Calculated properties

## intermetallic Pd2TiIn [Fm-3m]
revTPSS results
volume: 16.1 Å³/atom

## half-Heusler MnNiSb [F-43m]
revTPSS results
magnetic moment: 1.33 μB/atom
experiment: saturation moment per atom 1.317 μB (half-Heusler, MgAgAs-type C1b, single crystal, 2 K, SQUID-VSM magnetometry)